Within PET-OMat-S (machine-learned potential), tetragonal EuIn2SiGe [P4mm, tetragonal] ((1,1) superlattice) is found to have an atomic volume of 29.8 Å^3/atom. Within PET-OMat-S (machine-learned potential), tetragonal PbGeSn2S2Se2 [P4/mmm, tetragonal] ((1,1) superlattice) is found to have a K0 of 53 GPa. Ge2SSe [Pmc21] was studied in HSE06@PBE, where its computed E_gap equals 1.72 eV. Measurements on Ge2SSe (alloy, Pnma) find a band gap of 1.38 eV (polarised absorption and photoreflectance). Within DFT-LDA, an ultrathin sheet of WSSe (parallel bilayer, S-on-Se stacking) is found to have a computed E_gap of 1.16 eV. A sheet of TaS2 (two layers, turned 180°, S over a hollow) was studied in DFT-LDA, where its E_vac − EF equals 6.20 eV. orthorhombic CdTiCSe [Pmm2, orthorhombic] was studied in DFT-LDA, where its E_form equals -0.05 eV/atom. Within Stillinger-Weber (force field), tetragonal Zn4S2TeSe [P-4m2, tetragonal] ((2,2) superlattice) is found to have an atomic volume of 23.0 Å^3/atom. Within DFT (PBE), rhombohedral NaLiNb2O6 [R3, rhombohedral] ((1,1) superlattice) is found to have a ρ_calc of 4.409 g/cm^3, a mean nearest-neighbour (NN) spacing of 1.958 angstrom, a lattice constant a of 5.389 angstrom, a c of 14.00 angstrom, an average bond length from Li to its 6 closest atoms of 2.227 angstrom and an average bond length from Na to its 6 closest atoms of 2.419 angstrom. A sheet of VS2 (two layers, turned 180°, S over S) was studied in DFT-LDA, where its mean density of states in a window of roughly ±0.2 eV centred on EF equals 0.912 states/eV per atom and its maximum local spin moment equals 0.003 μ_B. Co3Ge2 [P-6m2] was studied in DFT (PBEsol), where its computed E_gap equals 0.00 eV. Within DFT (PBEsol), monoclinic InGa2AlAs4 [Pm, monoclinic] is found to have a computed E_gap of 0.17 eV. CuAu-ordered GaSb0.5As0.5 ((1,1) superlattice) was studied in DFT-LDA (remark: doubtful: the k-mesh, or the interpolation on it, may be too coarse), where its G_VRH equals 33.79 GPa, its E_Hill equals 86.34 GPa, its νH equals 0.278, its Vickers hardness (empirical model) equals 5.103 GPa, its polycrystalline longitudinal sound velocity equals 4.429 km s⁻¹ and its speed of sound (shear waves, polycrystal) equals 2.458 km s⁻¹. orthorhombic ordered RhSi0.5Ge0.5 [Pmc2_1, orthorhombic] ((1,1) superlattice) was studied in RPBE (remark: doubtful: it includes the strain energy of another functional's geometry), where its E_form equals -0.60 eV/atom. monoclinic Ru2NiPtGeSi3 [Pm, monoclinic] ((2,2) superlattice) was studied in MACE-MPA-0 (machine-learned potential), where its atomic volume equals 14.1 Å^3/atom. monoclinic Ti2SSe2Te [Pm, monoclinic] was studied in HSE06 hybrid DFT, where its computed E_gap equals 0.46 eV. PbSi2Ge3 [Imm2] was studied in optB86b-vdW (remark: doubtful: it includes the strain energy of another functional's geometry), where its E_form equals 0.17 eV/atom. An ultrathin sheet of ordered AlSe0.5S0.5 was studied in HSEsol, where its CBM depth below vacuum equals 3.88 eV. Within MACE-MPA-0 (machine-learned potential), monoclinic TiTaMo2 [C2/m, monoclinic] is found to have an atomic volume of 16.4 Å^3/atom. Within r2SCAN meta-GGA, trigonal CaMg2Sb2 [P-3m1, trigonal] is found to have an effective mass of electrons of 0.31 m_0. Within r2SCAN meta-GGA, hexagonal LaAg2 [P6/mmm, hexagonal] is found to have a c33 of 50.88 GPa, a c44 of 19.81 GPa, a νH of 0.372, a polycrystalline longitudinal sound velocity of 3.175 km s⁻¹, a speed of sound (shear waves, polycrystal) of 1.434 km s⁻¹ and a Debye temperature from elastic constants of 165.3 K. Within vdW-DF-C09, an ultrathin sheet of CrPCl (remark: doubtful) is found to have an E_vac − E_VBM of 6.35 eV. Within DFT (PBE), aluminium antimonide is found to have a lattice constant a of 6.232 angstrom, a ρ_calc of 4.082 g/cm^3, a mean nearest-neighbour (NN) spacing of 2.698 angstrom and an average bond length from Sb to its 4 closest atoms of 2.698 angstrom. Experiment gives it a = 6.136 Å (zincblende, 298 K) and a density of 4.26 g/cm³ (300 K). Within DFT (PBE), trigonal ordered Al0.5Ga0.5N [P3m1, trigonal] ((3,3) superlattice) is found to have a computed E_gap of 2.44 eV. EuTl2 [P63/mmc] was studied in DFT-LDA (remark: doubtful), where its mean density of states in a window of roughly ±0.4 eV centred on EF equals 1.043 states/eV per atom and its spin polarization P close to the Fermi level equals 70.97 %.